Crystal  Symmetry  Case  Theory  Remark  Formation energy [eV/atom]  experiment
orthorhombic perovskite potassium niobium oxide  -  Amm2 symmetry before relaxation  RPBE  -  -2.39  formation enthalpy = -1336 kJ/mol (orthorhombic perovskite, powder, 298 K, oxide melt solution calorimetry with thermochemical cycle)
MgSn3O4  Amm2  -  revPBE  doubtful: it includes the strain energy of another functional's geometry  -1.45  -
Zn₄GeSiO₈  No. 82  -  DFT-r2SCAN  -  -1.99  -
SrAu₅  No. 191  -  SCAN  -  -0.53  -
Sc₂CO  No. 187  -  SevenNet-0 (machine-learned potential)  -  -1.77  -
WTiS₃Te  No. 156  -  MACE-MPA-0 (machine-learned potential)  doubtful: it includes the strain energy of another functional's geometry  -0.70  -
rock-salt barium monotelluride  No. 225  -  PW91  -  -1.82  formation enthalpy = -269.6 kJ/mol
HfZrBr₈  No. 3  -  PBE+D3(BJ)  -  -1.65  -
LiCaGa₂  No. 216  -  DFT (LDA)  doubtful: it includes the strain energy of another functional's geometry  -0.31  -
AgInOSe  No. 156  -  PBE+D3(BJ)  doubtful: it includes the strain energy of another functional's geometry  -0.44  -
In3Sc2N5  R-3m  -  vdW-DF-cx  doubtful: it includes the strain energy of another functional's geometry  -0.77  -
In2SeS  P-6m2  -  r2SCAN+D3(BJ)  doubtful: it includes the strain energy of another functional's geometry  -0.71  -
GaSc₃N₄  No. 187  -  vdW-DF-cx  -  -1.79  -
Ni₃Zn₃GaAs  No. 38  -  PET-OMat-S (machine-learned potential)  -  -0.10  -
bismuth tetroxide  No. 141  -  r2SCAN+rVV10  -  -1.08  -
Ba₂OI₂  No. 65  -  PBE+D3(BJ)  doubtful: it includes the strain energy of another functional's geometry  -2.24  -